First-principles data

Crystal; Symmetry; Case; expt.; Theory; Remark; Result
Ta5Nb4; Fmmm; -1.5% uniaxial strain along [010]; -; GGA-PBEsol; -; "electronic density of states near the Fermi level (within about 0.2 eV) 1.379 states/eV per atom; ΔE vs. the undeformed cell 2.096 meV per atom; uniaxial stress (tension positive) -2.697 GPa"
CaCu2SiTe3S; Pc; -; -; PBEsol+D3(BJ); -; average volume per atom 25 A^3/atom
Ti5Al; P-62m; -; -; HSE; -; electronic density of states near the Fermi level (within about 0.2 eV) 0.482 states/eV per atom
Cr8Pt; I4/mmm; on the lattice of V8Pt; -; r²SCAN; -; "electronic density of states near the Fermi level (within about 0.2 eV) 1.057 states/eV per atom; modulus of rigidity (Hill average) 66.89 GPa; modulus of elasticity (Hill average) 174.4 GPa; elastic stiffness c11 251.9 GPa; elastic stiffness c12 90.63 GPa; elastic stiffness c13 96.12 GPa"
ZrSiS4; I4_1/amd; -; -; HSE; -; average volume per atom 21 A^3/atom
La2Pt3Ag3; Amm2; -; -; MACE-MPA-0 (machine-learned potential); without LO-TO splitting; maximum zone-center phonon frequency (no LO-TO splitting) 138 cm^-1
ordered Ta0.75Nb0.25Mo; P4/mmm; -; -; GGA-PBEsol; -; formation enthalpy -0.2 eV atom⁻¹
Al3Te2; R-3m; -; -; r²SCAN; -; "elastic stiffness c33 95.39 GPa; elastic stiffness c44 35.84 GPa; Poisson's ratio (Voigt–Reuss–Hill average) 0.260; longitudinal wave velocity of the polycrystalline aggregate 4.439 km s⁻¹; polycrystalline transverse sound velocity 2.529 km s⁻¹; elastic-constant Debye temperature TD 289.1 K"
double perovskite Ba2ZnMoO6; -; -; a = 8.103 Å; HSE; -; "D_calc 6.648 g/cm^3; mean nearest-neighbour (NN) spacing 2.125 Å; cell parameter a 8.100 Å; mean Zn-site bond distance (CN = 6) 2.139 Å"
MgGeO3; P2_1/m; -; MgGeO3 (C2/c): volume = 10.88 Å³/atom (293 K, diffraction); PET-MAD-S 1.6+D3(BJ) (machine-learned potential); -; average volume per atom 12 A^3/atom
Sr2LaRuO6; P4/mmm; -; -; r²SCAN; -; formation enthalpy -2.3 eV atom⁻¹
VPd2Ge; I4/mmm; -; -; r²SCAN; not the ground state; magnetic moment 0.3 μ_B/atom